DFT results

[PBEsol] UYO4 (P4/mmm): unit-cell parameter a = 3.735 Å, unit-cell edge length c = 5.306 Å, crystallographic density D_x = 8.771 g/cm^3, average distance from each atom to its closest neighbor = 2.268 Å, shortest center-to-vertex distance in the Y coordination polyhedron = 2.325 Å, longest Y bond length in the first coordination shell = 2.325 Å
[r2SCAN] Sn4Si3 (R3m), (0001) plane strained biaxially by +1%: unit-cell parameter a = 4.343 Å, unit-cell edge length c = 73.92 Å, crystallographic density D_x = 4.614 g/cm^3, average distance from each atom to its closest neighbor = 2.604 Å, shortest center-to-vertex distance in the Sn coordination polyhedron = 2.601 Å, longest Sn bond length in the first coordination shell = 2.832 Å
[SCAN] Al2NP (R3m), at 2 gigapascals: average volume per atom = 14.7 Å³/atom
[TM] beta-lutetium pyrosilicate, at 4.5 gigapascals: conduction-band effective mass = 0.47 m₀
[LDA] C51H33Cl3O4S4 (P1), at 2 GPa: reciprocal of the direction-averaged inverse hole effective mass = 4.004 m₀
[HSE06] GaV2C MAX phase: formation energy = -0.64 eV atom⁻¹
[PET-OMat-S (machine-learned potential)] Sn2Zr (I41/amd) (remark: without LO-TO splitting): highest-frequency Γ mode without LO–TO splitting = 182 cm⁻¹
[HSE06+D3] Sr2SeI2 (R-3m), fixed Sr2TeI2 cell: calculated band gap = 4.00 eV
[r2SCAN] triiron tetraselenide (P63/m) (remark: doubtful: it includes the strain energy of another functional's geometry): formation energy = -0.11 eV atom⁻¹ [measured: Fe3Se4 (C2/m): formation enthalpy -235 kJ/mol, or -0.3479 eV/atom (powder, 298.15 K, assessed thermochemical data)]
[LDA] Al4Ni2CoW (P4/mmm): magnetic moment per atom = 0.10 μ_B/atom
[BLYP] Sr6SbP5 (P31m), fixed Ca6SbP5 cell (remark: doubtful: the gap is so narrow that the bands may be inverted): conduction-band effective mass = 0.29 m₀
[r2SCAN] GaNiPdHf (F-43m): formation energy = -0.63 eV atom⁻¹
[HSE06+D3(BJ)] V2W2S5Te3 (P3m1): magnetic moment per atom = 0.17 μ_B/atom
[BEEF-vdW] Hg3Zn2S2Te3 (Cm): average volume per atom = 30.3 Å³/atom
[PET-MAD-S 1.6 (machine-learned potential)] GaAl4N2P3 (R3m): average volume per atom = 16.3 Å³/atom
[HSE06] PbZrO3 (R3c): calculated band gap = 4.10 eV
[rigid-ion Morse (force field)] CoGeO3 (R32): average volume per atom = 9.8 Å³/atom [measured: CoGeO3 (C2/c): volume 11.11 Å³/atom (diffraction)]
[PBEsol] CrGd2O6 (I-42m): formation energy = -2.85 eV atom⁻¹
[HSE06] CoU2C2 (I4/mmm): average volume per atom = 13.3 Å³/atom
[HSE06] Mg2Si2SbPAs2 (C2): calculated direct band gap = 1.566 eV
[TASK] In2CoSc3 (P4/mmm), at 10 gigapascals: electronic density of states near the Fermi level (within about 0.2 eV) = 0.362 states/eV per atom
[r2SCAN] Rb3NbSe3Te (Cc): formation energy = -1.25 eV atom⁻¹
[PBEsol] Pt7Zr (Fm-3m), uniaxially strained by +3% along [111]: electronic density of states near the Fermi level (within about 0.2 eV) = 0.979 states/eV per atom, strain energy per atom = 11.05 meV/atom, uniaxial stress (tension positive) = 7.598 GPa
[HSE06] brownmillerite In2Sr2O5 (Ima2): calculated direct band gap = 2.300 eV